[HSE06] cubic NbCu7 intermetallic (Fm-3m) (remark: doubtful): energy of formation = 0.24 eV per atom
[DD-PBE0] triclinic C18H10Cl2 (P-1), at 6 GPa: calculated band gap = 1.72 eV
[PET-MAD-S 1.6 (machine-learned potential)] tetragonal B7N5P2 (I-4m2): shear modulus (Hill average) = 225.7 GPa, Young's modulus (Hill average) = 527.7 GPa, elastic constant C11 = 467.2 GPa, elastic constant C12 = 63.18 GPa, elastic constant C13 = 205.1 GPa, elastic constant C33 = 590.3 GPa
[HSE06] orthorhombic Li2O (lithium oxide) (Pnma), -0.75% uniaxial strain along [001]: volume = 7.5 Å³ per atom [experiment: unstrained Li2O (Fm-3m): volume = 8.19 Å³/atom (diffraction)]
[r²SCAN] tetragonal BaAuPdGe2 (barium gold palladium germanide) (I-4m2): energy of formation = -0.59 eV per atom
[PET-MAD-S 1.6 (machine-learned potential)] monoclinic Zr4Co3NiSi4 (zirconium cobalt nickel silicide) (Pm): volume = 14.7 Å³ per atom
[QSGW] cubic TiPdPb intermetallic (F-43m): calculated band gap = 0.61 eV
[PBEsol] Rb3CrH6 (Fm-3m): net moment = 0.30 μB per atom
[HSE06] MgMnRu2 (R-3m): density of states within about 0.4 eV of the Fermi level = 0.611 states/eV per atom, spin polarisation near the Fermi level = -25.41 %, largest spin moment on one atom = 4.077 μB
[optB86b-vdW] orthorhombic RuPd4IrSi3 (ruthenium palladium iridium silicide) (Amm2) (remark: doubtful: it includes the strain energy of another functional's geometry): energy of formation = -0.50 eV per atom
[HSE06] hexagonal Hf6ZnBi2 intermetallic (P-62m): calculated band gap = 0.00 eV
[r²SCAN] monoclinic Cu4Si2SeSTe4 (Cm): energy of formation = -0.17 eV per atom